LiGaSe2 [R3m] was studied in HSE06, where its calculated band-gap energy equals 0.82 eV. In experiments on LiGaSe2 (Pna21), the band gap is 3.65 eV (single crystal, 298 K). Within PBEsol, a (010) film of FeSb2 (about 13 Å thick, with P for the outermost Sb) is found to have a WF of 4.68 eV. A (001)-oriented film of tantalum disilicide (TaSi₂) (approx. thickness 8 Å, Ge instead of the outermost Si) was studied in PBEsol, where its mean NN distance equals 2.654 Å, its vertical distance between the top and bottom atoms equals 6.669 Å and its distance from a substituent to the closest unsubstituted atom of the slab equals 2.656 Å. Within PBE, ScPtIn [P31m] is found to have a density of states N(E) averaged over approximately E_F ± 0.4 eV of 0.558 states/eV per atom. Bi_Mo in ordered W₀.₅Mo₀.₅S₂ [P3̄m1] (1-in-8 replacement) was studied in LDA, where its maximum local spin moment equals 0.159 Bohr magnetons. Ba_K in cubic perovskite potassium nickel trifluoride (25% Ba doping) was studied in LDA (remark: doubtful: the cells may be in different spin or electronic states, so their differences needn't come from the stated change), where its net μ_spin per cell equals 7 Bohr magnetons. Within MACE-MPA-0 (machine-learned potential), a (0001)-oriented Cu₃Sn surface [P6₃/mmc] (6.5 Å thick layer) is found to have a surface energy σ of 0.82 J/m^2. The (11-20) surface of wurtzite AlP [P63mc] (11.7 Å film) was studied in rSCAN, where its calculated band-gap energy equals 2.19 eV. Experiment gives bulk AlP (F-43m) a band gap of 2.45 eV (300 K, indirect absorption edge). Within PBEsol, the (110) surface of IrNi2Cu [Pmmm] (8.4 Å film) is found to have a density of states N(E) averaged over approximately E_F ± 0.2 eV of 1.648 states/eV per atom. V₂NbBC₂ [P3m1] was studied in PBE, where its average volume per atom equals 10.1 A^3/atom. A sheet of Ge2SeS was studied in PBEsol, where its electron affinity (EA) equals 3.31 eV. A 2D sheet of Nb₃S₃Te₂Se was studied in r2SCAN, where its E_form equals -0.92 eV/atom. Within PBEsol, NiIrSi₂ [Pmn2₁] is found to have an E_form of -0.68 eV/atom. Within r2SCAN, SnSi₂Ge₃ [Cmc2₁] is found to have a polycrystalline P-wave velocity of 5.582 km/s, a speed of sound (shear waves, polycrystal) of 3.388 km/s and a θ_D from the mean sound velocity of 389.5 K. a (110)-oriented TaRu₂Al surface [P4/mmm] (4.4 Å thick layer) was studied in LDA (remark: doubtful: it includes the strain energy of another functional's geometry), where its surface energy σ equals 2.73 J/m^2. Within r2SCAN+D3(BJ), bismuth bromide (BiBr₃) [C2/m] is found to have a unit cell dimension a of 7.161 Å, a unit cell dimension b of 12.39 Å, a c lattice constant of 6.854 Å, a crystallographic density D_x of 5.219 g cm⁻³, a mean NN distance of 2.875 Å and a lattice angle β of the conventional cell of 110.2 deg. Experiment gives BiBr3 (P21/c) a density of 5.6 g/cm³ (printed as specific gravity). Within PBEsol, a (100)-oriented VNbO₄ surface [Imm2] (5.9 Å thick layer) is found to have a total magnetic moment per atom of 0.33 μ_B/atom. vacancy-ordered double perovskite cesium hexachlorotungstate(IV) was studied in PBE, where its average volume per atom equals 32.6 A^3/atom. In the lab, it shows a volume of 29.87 Å³/atom (293 K, diffraction). a (010)-oriented AgBi₂S₃Br surface [P2₁/m] (4.0 Å thick layer) was studied in PBEsol, where its electron affinity (EA) equals 3.99 eV. GaAlNAs [P3m1] was studied in PBE, where its density of states N(E) averaged over approximately E_F ± 0.4 eV equals 0.137 states/eV per atom. Within PET-OMAD-S (machine-learned potential), a (112̄0)-oriented ordered ZnS₀.₅Se₀.₅ surface [R3m] (7.8 Å thick layer) is found to have a surface energy σ of 0.42 J/m^2. a (0001)-oriented hcp copper surface (14.9 Å thick layer) was studied in PET-OMat-S (machine-learned potential), where its surface energy σ equals 1.40 J/m^2. When Cu (Fm-3m) is measured, the mean surface energy is 1.67 J/m² (solid-vapour, used for boundary data at 1065 C). Within WC, a (010)-oriented Ge₅Si surface [Imm2] (H-passivated thin film, t = 18.2 Å) (remark: doubtful: it includes the strain energy of another functional's geometry) is found to have a surface energy referenced to the bulk and molecular H₂ of 0.258 J/m^2. Within PBEsol, neutral Vac_O (5-fold site) in orthorhombic potassium niobate (simulation box of 30 atoms) (remark: doubtful: it relaxed to a cell whose proportions differ from the given one's by over 8%) is found to have a net μ_spin per cell of 0.579 Bohr magnetons and a maximum local spin moment of 0.089 Bohr magnetons. Within PBEsol, Cl_S (site 3 of 3) in ordered MgS₀.₇₅Te₀.₂₅ [P3m1] (8.33% Cl doping) is found to have a unit cell dimension a of 4.201 Å, a c lattice constant of 13.22 Å, a ⟨d_NN⟩ (dopant site, 4-fold coordination) of 2.651 Å and a change in cell volume per atom of 1.532 %. Te_P (site 1 of 2) in anti-bixbyite magnesium phosphide (1-in-16 replacement) was studied in LDA, where its unit cell dimension a equals 11.95 Å, its ⟨d_NN⟩ (dopant site, 6-fold coordination) equals 2.834 Å and its change in cell volume per atom equals 1.663 %. Hf3TiS8 [P2/m] was studied in r2SCAN+D3(BJ), where its unit cell dimension a equals 5.819 Å, its unit cell dimension b equals 7.144 Å and its c lattice constant equals 6.181 Å. Within PBE+D3(BJ), a sheet of TaS2 [R-3m] (4 layers) is found to have a mean NN distance of 2.466 Å, a vertical distance between the top and bottom atoms of 20.77 Å and a mean interlayer spacing ⟨d⟩ of 5.891 Å. Within r2SCAN, a (112̄0)-oriented Ti₄Al₂CN surface [P3̄m1] (7.6 Å thick layer) is found to have a WF of 3.23 eV. Within PET-OMat-S (machine-learned potential), a (010)-oriented ordered Hf₀.₅Ti₀.₅O₂ surface [Pc] (5.3 Å thick layer) is found to have a surface energy σ of 0.52 J/m^2. Within HSE06@PBE, a (010)-oriented Sr2PbO4-type cadmium stannate surface (5.0 Å thick layer) is found to have a calculated minimum direct band gap of 2.235 eV. Within PBEsol, ordered SrZr₀.₅Ti₀.₅O₃ [P4mm] is found to have a frequency of the highest optical mode at Γ in the computed cell of 810.8 1/cm.